With HSE06, we obtain for a (1 1 0)-oriented surface of CaMgAuIn in C2/m (4.1 Å film) a calculated band gap E_g of 0.0 eV.
With vdW-DF-cx, we obtain for a (1 0 1)-oriented surface of Ba3Cu2O6 in I4/mmm (3.8 Å film) a calculated band gap E_g of 0.0 eV.
Calculations on a (100) slab of Mg2Ru2Sn (about 10 Å thick (on the ordered crystal's own axes), with Ag for the outermost Mg) with HISS yield a calculated band gap E_g of 0.0 eV.
With vdW-DF2, we obtain for LaZn2As2 in P-3m1 a calculated band gap E_g of 0.0 eV.
With HSE06, we obtain for a (0 1 0)-oriented surface of Cd3Se2Te in Imm2 (6.6 Å film) a calculated band gap E_g of 2.0 eV.
With HISS, we obtain for a (0 1 0)-oriented surface of Ca3Sc2HfAs6 in C2/m (5.9 Å film) a calculated band gap E_g of 0.0 eV.
Calculations on a (10-10) film of AuBi (about 12 Å thick, with Sb for the outermost Bi) with LDA yield a calculated band gap E_g of 0.0 eV.
With r2SCAN, we obtain for a (11-20)-oriented surface of InSnBi in P3m1 (5.1 Å film) a calculated band gap E_g of 0.0 eV.
Calculations on a (1 0 0)-oriented surface of BaSrSi in Pnma (12.6 Å film) with HSE06 yield a calculated band gap E_g of 0.4 eV.
Calculations on VP4 in C2/m with r²SCAN+rVV10 yield a calculated band gap E_g of 0.0 eV.
Calculations on a (1 0 0)-oriented surface of Si3C2Ge in Pmn21 (9.3 Å film) with HSE06 yield a calculated band gap E_g of 0.7 eV.
Calculations on a (1 0 0)-oriented surface of RbCaCl3 in P4/mbm (11.1 Å film) with HSE06 yield a calculated band gap E_g of 6.1 eV.
With LDA, we obtain for Mg2TaPt3 in P4/mmm a calculated band gap E_g of 0.0 eV.
Calculations on Cd3S2Se in C2/c with HSE03 yield a calculated band gap E_g of 0.6 eV.
With r2SCAN, we obtain for GaAl3AsP2Bi in Cm a calculated band gap E_g of 0.5 eV.
With r²SCAN-L, we obtain for HfTiSe2Te2 in Cm a calculated band gap E_g of 0.0 eV.
Calculations on a (11-20)-oriented surface of Rb4SSe in R-3m (11.0 Å film) with HSE06 yield a calculated band gap E_g of 2.3 eV.
Calculations on a (0 0 1)-oriented surface of Ba2MgO3 in C2/c (6.2 Å film) with PBEsol yield a calculated band gap E_g of 2.6 eV.
Calculations on Cs2Sb in Pnma with HISS yield a calculated band gap E_g of 0.9 eV.
Calculations on a (1 1 0)-oriented surface of MnCo3Ga4 in P4/mmm (3.9 Å film) with HSE06 yield a calculated band gap E_g of 0.0 eV.
Calculations on CSi3 in Cmme with HSE06 yield a calculated band gap E_g of 0.0 eV.
With HSE06, we obtain for a (1 0 0)-oriented surface of CaTaNO2 in I4/mcm (5.4 Å film) a calculated band gap E_g of 3.7 eV. Measurements on bulk CaTaNO2 (alloy, Pnma) find a band gap of 2.48 eV (diffuse reflectance).
With HSE06, we obtain for the (110) surface of Sc2FePt in P4/mmm (9.0 Å film) a calculated band gap E_g of 0.0 eV.
With HSE06, we obtain for a (3 1 1)-oriented surface of L12 Pd3Sn (3.6 Å film) a calculated band gap E_g of 0.0 eV.
With rMS-RPBEl, we obtain for the (110) surface of TiW2Mn in F-43m (10.8 Å film) a calculated band gap E_g of 0.0 eV.
With HISS, we obtain for a (1 0 0)-oriented surface of SrS3 in Aea2 (16.9 Å film) a calculated band gap E_g of 2.7 eV.
Calculations on a (0 0 1)-oriented surface of TiPt2Zn2 in C2/m (4.4 Å film) with LDA yield a calculated band gap E_g of 0.0 eV.
With r2SCAN, we obtain for a (1 0 0)-oriented surface of Li3BrI2 in Imm2 (10.9 Å film) a calculated band gap E_g of 5.1 eV.
Calculations on LiCrSe2 in R-3m with HSE06 yield a calculated band gap E_g of 1.3 eV.
Calculations on a (0 1 0)-oriented surface of Fe2C in Pbcm (9.7 Å film) with HSE06 yield a calculated band gap E_g of 0.0 eV.
With HSEsol, we obtain for the (101) surface of CaIr2Zn4 in I4/mmm (4.1 Å film) a calculated band gap E_g of 0.0 eV.
With HISS, we obtain for a (010) slab of MgCdZn3Te5 (about 9 Å thick (on the ordered crystal's own axes)) a calculated band gap E_g of 3.1 eV.